When LuCoMnSi2 (I-4m2) is calculated with SevenNet-0 (machine-learned potential), the K_0 is 146 GPa. When KNaCo4Se4 (C2/m) is calculated with SevenNet-l3i5 (machine-learned potential), the ΔH_f is -0.5 eV/atom. When CoNi3GeSi3 (Pm) ([100], [010] shear strain component = +2.25%) is calculated with DFT (PBEsol), the N(E) within ~0.2 eV of E_F is 0.278 states/eV per atom, the strain energy is 2.724 meV atom⁻¹ and the τ_shear is 3.222 GPa. We ran WC on h-BN (P63/mmc) and found that its calculated minimum direct band gap is 3.468 eV. In experiments on BN (hexagonal (h-BN), P63/mmc), the smallest direct gap is 6.45 eV (film, doped, 300 K, photocurrent excitation spectroscopy).